## Cd1 Hg1 S2 (11-20) surface in P3m1, 6.2 Å slab
PBEsol results
mean distance to the nearest neighbour: 2.469 Å
distance between the film's outermost nuclei: 4.432 Å
shortest distance between two atoms: 2.432 Å

## HfN in P63/mmc, (10-10) surface, 5.5 Å film
PBE results
remark: doubtful
work function: 3.87 eV
lab value: HfN (Fm-3m): work function 3.7 eV

## Hf1 N2 Zr1 in P-6m2, neutral vacancy on the Zr sublattice, 36-atom supercell, referenced to the pure elements
PBE results
defect formation energy: 3.72 eV

## Ge3 N8 Si3 in C2, substitutional Ga impurity at the Si site (site 2 of 2), 1 out of 6
LDA results
remark: doubtful: it includes the strain energy of another functional's geometry
substitution energy: 2.95 eV

## Cu3 In1 O2 (0001) surface in R-3m, 13.0 Å slab
PBEsol results
mean distance to the nearest neighbour: 1.930 Å
distance between the film's outermost nuclei: 10.64 Å
shortest distance between two atoms: 1.819 Å

## C1 Ga1 Nb2 (10-10) surface in P63/mmc, 13.4 Å slab
PBE results
remark: doubtful: it includes the strain energy of another functional's geometry
surface energy: 2.70 J/m²

## Ge4 Hf3 Pt4 Zr1 in P-43m
r2SCAN results
remark: doubtful: it includes the strain energy of another functional's geometry
energy of formation: -1.10 eV per atom

## In2 S1 Se1 in Pm
r2SCAN+D3(BJ) results
lattice constant a: 6.828 Å
lattice constant b: 3.946 Å
lattice constant c: 16.73 Å
density: 5.023 g/cm³
mean distance to the nearest neighbour: 2.555 Å
β of the conventional cell: 90.55 °

## Co4 Nb4 Pb1 Sn3 in P-43m
PBEsol results
volume: 17.2 Å³ per atom

## Hf1 O2 S3 Se1 Zr1, 2D sheet
LDA results
remark: doubtful
ionization potential: 5.25 eV

## N1 Ta1, (10-10) slab, ≈7 Å thick, Ta → Nb substitution at the outermost Ta sites
LDA results
density of states within about 0.2 eV of the Fermi level: 0.424 states/eV per atom

## N3 Ta2 Ti1 (001) surface in I4/mmm, 19.5 Å slab
vdW-DF-cx results
remark: doubtful: it includes the strain energy of another functional's geometry
surface energy: 1.54 J/m²

## AgCl in P63mc, (10-10) surface, 14.6 Å film
PBEsol results
mean distance to the nearest neighbour: 2.493 Å
distance between the film's outermost nuclei: 11.84 Å
shortest distance between two atoms: 2.449 Å

## B2 C1 Ni2 Y1 (100) surface in I4/mmm, 5.3 Å slab
rev-vdW-DF2 results
density of states within about 0.2 eV of the Fermi level: 0.517 states/eV per atom

## La1 O4 Ta1 (010) surface in P2/c, 5.7 Å slab
vdW-DF-C09 results
electron affinity: 2.49 eV

## Al1 In1 P2 (100) surface in P-4m2, 18.0 Å slab
LDA results
remark: doubtful: it includes the strain energy of another functional's geometry
surface energy: 0.91 J/m²

## WSeS in P-6m2, neutral Se vacancy (site 2 of 2), 36-atom cell
HSE06@PBE results
calculated widest gap near the Fermi level: 0.829 eV
calculated gap between filled and empty levels: 0.829 eV
lab value: WSeS (P3m1): optical gap 1.89 eV (film, 1 layer, 4 K, reflectance contrast and photoluminescence)

## Ti2SiGe in P-6m2
PBE results
remark: doubtful
density of states within about 0.2 eV of the Fermi level: 0.469 states/eV per atom

## MnPd2Li in Fm-3m
optB88-vdW results
density of states within about 0.4 eV of the Fermi level: 0.325 states/eV per atom
spin polarisation near the Fermi level: -16.04 %
largest spin moment on one atom: 3.784 μB

## FeNiB2 in P21/m, (010) surface, 9.1 Å film
vdW-DF-cx results
remark: doubtful
calculated band gap: 0.00 eV

## Al1 In1 N2 in P4/mmm
PBE+D3 results
calculated band gap: 1.20 eV
lab value: Al0.5In0.5N (alloy, wurtzite, P63mc): optical gap 2.56 eV (film, sputtered on sapphire, degenerate n-type 10^20-10^21 cm-3, Burstein-Moss shifted)

## As3 Sb5 in R3m
LAK results
calculated band gap: 0.00 eV

## Ge2 O8 Si1 Sn1 in Immm, neutral vacancy on the O sublattice (next to 2 Ge and 1 Sn), 36-atom supercell, referenced to the pure elements
MACE-MPA-0 (machine-learned potential) results
defect formation energy: 3.91 eV

## In1 N4 Sc1 Y2 in R3m, neutral In self-interstitial, supercell size: 32 atoms
PBEsol results
largest shift of a host atom: 1.438 Å

## marcasite-type RuP2 in Pnnm
LDA results
calculated widest gap near the Fermi level: 0.452 eV
calculated gap between filled and empty levels: 0.452 eV
lab value: optical gap 1.0 eV (ceramic, 298 K, approximate, sintered, diffuse reflectance)

## Ga2 Hg2 Se3 Te1 in P3m1, substitutional Cd impurity at the Hg site (1-fold site), 25% Cd-doped
r2SCAN+D4 results
density of states within about 0.4 eV of the Fermi level: 0.425 states/eV per atom

## C1 Ge2 Si3 in I-4m2, substitutional Al impurity at the Si site (next to 4 Ge), 6.67% Al-doped
PBEsol results
density of states within about 0.4 eV of the Fermi level: 0.194 states/eV per atom

## Mo3 Te8 Zr1 in Pm, substitutional Bi impurity at the Te site (site 3 of 8), 1 out of 16
rVV10 results
density of states within about 0.4 eV of the Fermi level: 0.554 states/eV per atom

## hieratite (K2SiF6), (110) surface, 5.8 Å slab
HSE06@PBE results
ionization potential: 10.07 eV

## Co1 Cu1 Fe2 in Pmmm
LDA results
energy of formation: 0.11 eV per atom

## epsilon-Au3In (100) surface, 7.1 Å slab
r2SCAN results
work function: 4.78 eV

## Cd5 S1 Se5 Zn1 in Pm, neutral Zn antisite on the Cd site (site 5 of 5), 24-atom supercell, referenced to the pure elements
MACE-MPA-0+D3(BJ) (machine-learned potential) results
defect formation energy: -0.19 eV